DFT results

PBEsol gives TaNiB4 (Cmmm) a ρ of 9.439 g/cm^3, a mean nearest-neighbour (NN) spacing of 1.869 angstrom, an a of 7.057 angstrom, a unit cell dimension b of 8.989 angstrom, a unit-cell parameter c of 3.138 angstrom and an average distance from the Ta site to its 14 nearest neighbors of 2.519 angstrom.
PBEsol predicts that Hg3 Mg2 S5 (R-3m) has a theoretical bandgap energy of 0.0 eV.
HSE06 predicts that Nb1 Ru3 Si4 (R3) has a bulk modulus of 226 GPa.
Experiment gives unstrained Ag1 O4 P1 Zn1 (P21/c) a volume of 14.08 Å³/atom (296 K, diffraction). r2SCAN predicts that Ag1 O4 P1 Zn1 (I-4) (+1.6% biaxial strain in the (001) plane) has an atomic volume of 14 Å3/atom.
PBEsol predicts that Hf2Ti2CN2 (Imm2) (remark: without LO-TO splitting) has a highest optical phonon frequency at Γ of 636 cm-1.
PBEsol predicts that Al5 Ga1 N6 (P3m1) (-1% uniaxial strain along [0001]) has a ΔE vs. the undeformed cell of 1.389 meV/atom and an applied uniaxial stress (σ > 0 for tension) of -4.093 GPa.
optPBE-vdW predicts that Ba3 S7 Ti2 (I4/mmm) (at 1 GPa) has an atomic volume of 24 Å3/atom.
PBEsol predicts that Cd4 Co1 (I4/m) (+2.25% biaxial strain in the (001) plane) has an atomic volume of 19 Å3/atom.